First-principles data

Crystal  Space group  System  Functional  Remark  Highest zone-center phonon [cm-1]  experimental value
ω-titanium  -  -  PBEsol  without LO-TO splitting  224  -
chalcopyrite lithium indium ditelluride  I-42d  -  PET-OMAD-S (machine-learned potential)  without LO-TO splitting  331  -
α-ditantalum carbide  P-3m1  biaxial ε∥ = -3.6%, (0001) plane  PET-MAD-S 1.6 (machine-learned potential)  without LO-TO splitting  647  -
B1 magnesium monosulfide  -  -  PBEsol  without LO-TO splitting  244  highest zone-centre phonon 240 cm⁻¹ (infrared spectroscopy)
Ag4Sc  I4/m  -  PET-OMAD-S (machine-learned potential)  without LO-TO splitting  220  -
AuCu3-type Pd3La  -  biaxial ε∥ = -2.4%, (001) plane  PET-OMAD-S (machine-learned potential)  without LO-TO splitting  166  -
AlB2-type magnesium diboride  -  at 10 GPa  r²SCAN  without LO-TO splitting  736  -
fluorite-type lutetium dihydride  -  -  PET-OMAD-S (machine-learned potential)  without LO-TO splitting  1192  highest zone-centre phonon 1200 cm⁻¹ (powder, Raman spectroscopy)